Calculated properties

| crystal | symmetry | system | functional | remark | highest phonon wavenumber at q = 0 (without LO–TO splitting) [cm⁻¹] | experimental value |
|---|---|---|---|---|---|---|
| LiAgPtSn | F-43m | - | PBEsol | without LO-TO splitting | 329 | - |
| rock-salt CdS | Fm-3m | - | MACE-MPA-0 (machine-learned potential) | without LO-TO splitting | 123 | CdS (F-43m): highest zone-centre phonon 246 cm⁻¹ (film, 4.1 nm, 100 K, in situ resonant Raman) |
| BiGaSO6 | P312 | - | PET-OMat-S (machine-learned potential) | without LO-TO splitting | 715 | - |
| Ti3Fe2Zn | P4/mmm | at 2.5 GPa | HSE06 | without LO-TO splitting | 376 | - |
| Sn3HfO8 | Cmmm | - | PBEsol | without LO-TO splitting | 749 | - |
| Ni2PdSn | P63/mmc | - | HSE06 | without LO-TO splitting | 251 | - |
| LiAgPb2I6 | R3 | at 4 GPa | PBEsol | without LO-TO splitting | 287 | - |
| PdTe | R3m | - | MACE-MPA-0 (machine-learned potential) | without LO-TO splitting | 149 | - |
| Ca5TeSe4 | Immm | - | MACE-MPA-0 (machine-learned potential) | without LO-TO splitting | 225 | - |
| Ta2AlC MAX phase | P63/mmc | -2.4% biaxial strain in the (10-10) plane | r2SCAN | without LO-TO splitting | 706 | - |
| AgCu2I4 | I-4 | - | HSE06 | without LO-TO splitting | 152 | - |
| KTlAgTaSe4 | I222 | - | r2SCAN+D3(BJ)-ATM | without LO-TO splitting | 269 | - |